MACE-MPA-0 (machine-learned potential) gives orthorhombic MnCoSi (space group Pnma) a volume of 12.0 Å3/atom. In experiments on it, the volume is 12.27 Å³/atom (diffraction).